Simulation summary

MS1 gives TaVCN (P63mc) an atomic volume of 10.1 Å^3/atom.
r2SCAN+D3(BJ) gives AcF2I (#164) (-2.4% axial strain along [1-100] at fixed cross-section) an E(ε) − E(0) of 5.100 meV/atom and a uniaxial stress (+ tensile, − compressive) of -2.910 GPa.
PBEsol predicts that NdNi4Ag (#216) has a formation enthalpy of -0.22 eV atom⁻¹.
PET-OMAD-S (machine-learned potential) gives ordered CdS0.2Te0.2Se0.6 (#1) an aggregate shear-wave velocity V_S of 1.617 km s⁻¹ and an elastic-constant Debye temperature T_D of 177.6 K.
HSEsol predicts that PtNi5 (P4/mmm) has a net magnetic moment μ of 0.75 μB per atom.
rVV10 predicts that Te2O3F2 (P-1) (-1% biaxial strain in the (001) plane) (remark: without LO-TO splitting) has a top zone-centre optical mode of 659 cm⁻¹.
HSE03 gives Ba2Au2Zn (Immm) a calculated band-gap energy of 0.00 eV.
MS1 predicts that ZrInAl2 (#119) has an atomic volume of 19.0 Å^3/atom.
Experimentally, Mg0.5Zn0.5O (alloy) has a band gap of 4.5 eV (film, metastable solid solution). DD-RSH-CAM gives ordered Mg0.5Zn0.5O (#160) a calculated band-gap energy of 4.99 eV.
r2SCAN gives PtS (P42/m) (remark: without LO-TO splitting) a top zone-centre optical mode of 443 cm⁻¹.
In experiments on unstrained BP (F-43m), the band gap is 2.1 eV. HSE06 predicts that zinc-blende BP (F-43m) (+1.5% shear strain between [110] and [001]) has a calculated band-gap energy of 1.87 eV.
TM predicts that Mo3Al2Si4 (#5) (remark: doubtful: it includes the strain energy of another functional's geometry) has a formation enthalpy of -0.57 eV atom⁻¹.
PBEsol predicts that TaW4Ti (#35) (remark: without LO-TO splitting) has a top zone-centre optical mode of 226 cm⁻¹.
HSE03 predicts that V6Mo3TiCr2 (#71) has an atomic volume of 13.5 Å^3/atom.
r2SCAN predicts that Al3PAs2 (#156) has a hole effective mass (harmonic mean over directions) of 0.378 m_0.
HSE06 predicts that Ca2MgTeO6 (#12) has a calculated lowest direct bandgap of 5.231 eV.
r2SCAN gives ordered Cs1.5Rb0.5LiP (#6) (-3% [100] uniaxial strain) an atomic volume of 34.4 Å^3/atom.
r2SCAN+D3(BJ) gives Al4N3P (#215) (+2.25% (001) biaxial strain, out-of-plane dimension fixed) a calculated band-gap energy of 0.16 eV.
SCAN+rVV10 gives CdSiN2 (I-42d) (at 4 GPa) an atomic volume of 11.5 Å^3/atom.
Experiment gives VO2 (Pnma) a volume of 11.21 Å³/atom (diffraction). PBEsol gives paramontroseite VO2 an atomic volume of 10.4 Å^3/atom.
HSE06 gives Y2MnZnC (#123) (remark: doubtful: it relaxed to a cell whose proportions differ from the given one's by over 8%) a calculated band-gap energy of 0.00 eV.
PBEsol predicts that WMo5N3 (P3m1) has a near-Fermi-level density of states (DOS, window half-width ≈ 0.2 eV) of 0.550 states/eV per atom, an arithmetic mean of the Voigt and Reuss shear moduli of 114.8 GPa, a Young's modulus (Voigt–Reuss–Hill average) of 309.5 GPa, an elastic stiffness c11 of 478.9 GPa, an elastic stiffness c12 of 284.1 GPa and an elastic stiffness c13 of 243.7 GPa.
PBEsol gives Cd7Se4Te3 (#160) a near-Fermi-level density of states (DOS, window half-width ≈ 0.4 eV) of 0.294 states/eV per atom.
evGW0@r2SCAN predicts that GaAl2As2Bi (#8) has a calculated band-gap energy of 1.15 eV.
optB86b-vdW predicts that IrAsTe (#31) (biaxial ε_∥ = +1%, (100) plane) has an atomic volume of 21.2 Å^3/atom.
Experimentally, CaAl2Si2O8 (Ca-feldspar, P-1) has a Young's modulus of 99 GPa. Experimentally, CaAl2Si2O8 (anorthite, P-1) has a shear modulus of 39.9 GPa (298 K, Voigt-Reuss-Hill average). rigid-ion Morse (force field) predicts that CaAl2Si2O8 (#147) has an arithmetic mean of the Voigt and Reuss shear moduli of 50.28 GPa, a Young's modulus (Voigt–Reuss–Hill average) of 131.2 GPa, an elastic stiffness c11 of 198.3 GPa, an elastic stiffness c12 of 97.99 GPa, an elastic stiffness c13 of 59.61 GPa and an elastic stiffness c33 of 184.1 GPa.
LDA predicts that SnSiGe2 (C2/m) (remark: without LO-TO splitting) has a top zone-centre optical mode of 388 cm⁻¹.
r2SCAN-L gives CuGaI4 (#82) (1 GPa) a calculated band-gap energy of 1.74 eV.
PBEsol predicts that MoGeSi (#189) has a minimum optical phonon frequency ω_min at the Γ point (imaginary modes negative) of 67.95 cm⁻¹.
PBEsol+D3(BJ) predicts that Ca3Cd (Pm-3m) has an atomic volume of 30.4 Å^3/atom.
SevenNet-l3i5 (machine-learned potential) gives Pb3SnS4 (#12) (biaxial ε_∥ = +1.5%, (001) plane) an atomic volume of 27.0 Å^3/atom.
PET-OMat-S (machine-learned potential) predicts that La2TeSeH2 (#187) has a bulk modulus K of 63 GPa.